Simulation summary

Formula & Symmetry & lab value & Theory & Remark & E$_{f}$ [eV/atom] \\
\hline
intermetallic LaAgGa & P6$_{3}$/mmc & - & r2SCAN meta-GGA & - & -0.50 \\
copper titanium telluride (Cu$_{2}$TiTe$_{3}$) & P2$_{1}$/m & - & rVV10 & - & -0.34 \\
Ta2MoS2Se4 & P3m1 & - & HSE06+D3(BJ) & doubtful: it includes the strain energy of another functional's geometry & -0.89 \\
intermetallic PdIn & P6/mmm & PdIn (Pm-3m): formation enthalpy -122.8 kJ/mol (powder, 320 K, liquid-tin solution calorimetry) & MS2 & doubtful: it includes the strain energy of another functional's geometry & -0.52 \\